DFT results

LiYS2 (space group R-3m)
functional: PET-MAD-S 1.6 (machine-learned potential)
bulk modulus: 50 GPa

CoZnO2 (space group P3m1), P3m1 ordering, 17% unlike pairs
functional: GGA-PBEsol
volume: 11.5 Å³/atom

tetragonal perovskite barium metaplumbate
functional: LAK
volume: 16.3 Å³/atom
measured: BaPbO3 (C2/m): volume 15.47 Å³/atom (diffraction)

K4ZnAs2 (space group R-3m)
functional: PET-MAD-S 1.6+D3(BJ) (machine-learned potential)
volume: 35.2 Å³/atom
measured: volume 36.67 Å³/atom (293 K, diffraction)

RbLaSn2S6 (space group P4/mmm)
functional: WC
density of states within about 0.2 eV of the Fermi level: 0.194 states/eV per atom

AgCu2Co2 (space group R3m)
functional: GGA-PBE
formation energy: 0.26 eV/atom

In2Al4N5P (space group P3m1)
functional: PET-MAD-S 1.6 (machine-learned potential)
remark: without LO-TO splitting
highest zone-center phonon: 814 cm-1

PtNiSi2 (space group Pmc21), -2.4% isotropic strain within the (100) plane
functional: GGA-PBE
lattice constant a: 3.566 Å
lattice constant b: 5.722 Å
lattice constant c: 5.280 Å
density: 9.555 g/cm³
mean distance to the nearest neighbour: 2.322 Å
shortest distance from Pt to its first shell of neighbours: 2.384 Å

magnesium germanium nitride (space group P3m1)
functional: GGA-PBEsol
remark: doubtful: two programs disagree under PBEsol
formation energy: -0.45 eV/atom

AuBO2 (space group R-3m)
functional: GGA-PBE
volume: 9.7 Å³/atom

Rh (space group Fm-3m)
functional: LDA
bulk modulus: 319 GPa
measured: bulk modulus 264 GPa (fcc, ultrasound)

ordered LiTa0.5Nb0.5O3 (space group R3), P = 3 GPa
functional: MACE-MPA-0+D3(BJ) (machine-learned potential)
volume: 10.4 Å³/atom

VPtSe4 (space group P-3m1)
functional: rev-vdW-DF2
volume: 20.8 Å³/atom

GaAlO3 (space group Cm), +0.5% biaxial strain in the (001) plane
functional: GGA-PBE
calculated band gap: 2.94 eV
measured: GaAlO3 (alloy, R-3c): band gap 6.45 eV (film, XPS energy-loss onset)

Al2SeS (space group R3m)
functional: PBEsol+D3
formation energy: -0.78 eV/atom

cubic perovskite SrNbO3 (space group Pm-3m)
functional: GGA-PBE
density of states within about 0.2 eV of the Fermi level: 0.234 states/eV per atom